Crystal; Symmetry; System; Theory; Remark; Calculated band-gap energy [eV]; experimental value
GeSi₄C₂; R3m, No. 160; +1.5% biaxial strain in the (0001) plane; HSE06; -; 0.00; -
Zr₆GaSi; P6̄m2, No. 187; -; vdW-DF3-opt2; -; 0.00; -
Rb2SiH6; Fm-3m; -3% biaxial strain in the (111) plane, other dimensions held; HSE06; -; 3.26; -
Mg6MnO8; Fm-3m; -; r2SCAN; -; 3.10; -
ordered Mg₀.₄Hg₀.₆S₀.₂Se₀.₈; R3m, No. 160; -; PBEsol; -; 0.00; -
BaMoS₄; I4₁/a, No. 88; +2.4% biaxial strain in the (001) plane, other dimensions held; r2SCAN; -; 1.37; -
PdAu3Sn6; P3m1; -0.8% biaxial strain in the (0001) plane; r2SCAN; -; 0.00; -
Nb2AlMo; Fm-3m; -; LDA; -; 0.00; -
Lu₂ScAlO₆; C2/m, No. 12; +3% uniaxial strain along [010], other dimensions held; PBEsol; -; 3.75; -
RaN2; C2/c; -0.75% biaxial strain in the (010) plane; r2SCAN; -; 0.00; -
K₃Na₂AuO₂Te; P4̄m2, No. 115; -2% biaxial strain in the (001) plane; r²SCAN+D4; -; 1.76; -
Pb₂OF₂; P4₂/nmc, No. 137; on the lattice of Sn2OF2; PBE0@PBE; -; 4.12; -
Ge5Si7C4; Pm; at 15 GPa; rev-vdW-DF2; -; 0.00; -
PdPtAgZn; I4/mmm, No. 139; -; AM05; -; 0.00; -
Pd₃TeSSe₄; P3m1, No. 156; +1.5% biaxial strain in the (0001) plane; rev-vdW-DF2; -; 0.00; -
COSe; R3m; on the lattice of COS; HSE06+D3; -; 5.07; -
Hf₃S₅Se; R3, No. 146; -; rMS-RPBEl; -; 1.12; Hf3S5Se (alloy, P-3m1): band gap = 1.73 eV (300 K, optical absorption edge)
PbTaNbV₂O₁₁; R3m, No. 160; -2% biaxial strain in the (0001) plane; PBEsol; -; 2.39; -
SrRhNiBiSb; P4/nmm, No. 129; +4.5% shear strain between [100] and [001]; PBEsol+DMFT; -; 0.00; -
Cu₂CrSe₄; I4̄2m, No. 121; +2% uniaxial strain along [001], other dimensions held; r²SCAN+rVV10; -; 0.18; -
Co2Ag2Ir3; Cm; -1.6% biaxial strain in the (001) plane; HSE06; doubtful: the cell isn't fully relaxed; 0.00; -
Zr2VSSe5; P3m1; -; rev-vdW-DF2; -; 0.00; -
Zr₃GeN; Cmcm, No. 63; -; HSE06; -; 0.00; -
AlAsO₄; C222₁, No. 20; -; HSE06; -; 6.20; -